{"compound": "ordered Sr0.75Ca1.25NF", "space_group": "Cm, #8", "method": "DFT (r2SCAN)", "low-frequency dielectric constant": 19.0}
{"compound": "BSeCl", "space_group": "Amm2, #38", "method": "HISS", "computed smallest direct gap [eV]": 3.333}
{"compound": "Li3SbS3Te", "space_group": "R3m, #160", "method": "DFT (LDA)", "second-order elastic constant C33 [GPa]": 10.40, "second-order elastic constant C44 [GPa]": 6.97, "Poisson's ratio from the Hill-averaged bulk and shear moduli": 0.294, "speed of sound (longitudinal, polycrystalline) [km s⁻¹]": 2.279, "S-wave velocity of the polycrystalline material [km s⁻¹]": 1.230, "ΘD (elastic) [K]": 135.5}
{"compound": "β-Si3N4", "method": "DFT-PBEsol", "average high-frequency dielectric constant": 4.317, "orientationally averaged refractive index in the long-wavelength limit": 2.078, "signed birefringence (nε − nω)": 0.019, "observed": "electronic permittivity 4, refractive index 2.05 (β, at 589 nm, in the basal plane)"}